* Rb2NaInCl4 in P2/m: HSEsol volume per atom 30.9 Å³ per atom
* Ga₂Rh₂YC in #69: OFR2 volume per atom 16.5 Å³ per atom
* Zr₃C₂ in #164: HSE06 volume per atom 15.6 Å³ per atom
* h-BN in P63/mmc: HSE06 computed lowest direct bandgap 5.954 eV [measured: BN (hexagonal (h-BN), P63/mmc): smallest direct gap = 6.4 eV (film, 300 K, photocurrent spectroscopy)]
* RuBa in #194: TM formation energy 0.57 eV/atom
* Bi3S3O2 in I4/mmm: r²SCAN+D3(BJ) volume per atom 20.5 Å³ per atom [measured: volume = 20.31 Å³/atom (diffraction)]
* corundum V2O3 in R-3c, -3% biaxial strain in the (10-10) plane, other dimensions held: r²SCAN (remark: doubtful) lowest optical-branch frequency at the BZ center (negative for an imaginary mode) 218.0 cm-1
* InPt₅Si in #123: PBEsol bulk resistivity at room temperature 17.2 uOhm cm
* Cs3ClBr2 in P-3m1: r²SCAN (remark: without LO-TO splitting) highest-frequency Γ mode without LO–TO splitting 124 cm-1
* MoCo2 in Immm, +1% biaxial strain in the (001) plane: r²SCAN (remark: without LO-TO splitting) highest-frequency Γ mode without LO–TO splitting 254 cm-1
* ScInSnAl in Pmmm: TM formation energy -0.38 eV/atom
* Ga₂ZnSeSTe₂ in #1, -1% biaxial strain in the (100) plane: r²SCAN lowest optical-branch frequency at the BZ center (negative for an imaginary mode) 70.85 cm-1, mean high-frequency relative permittivity 7.668, long-wavelength refractive index n_∞ averaged over polarisation directions 2.769